{"compound": "In3Se2S", "space_group": "#156", "system": "at 6 GPa", "method": "HSE06+D3", "volume [Å³ per atom]": 24.9}
{"compound": "PtTe2 (platinum ditelluride)", "space_group": "#186", "method": "HSE06+D3(BJ)", "theoretical band gap [eV]": 0.00, "expt.": "PtTe2 (1T monolayer, P-3m1): band gap 0.51 eV (monolayer, film, scanning tunneling spectroscopy)"}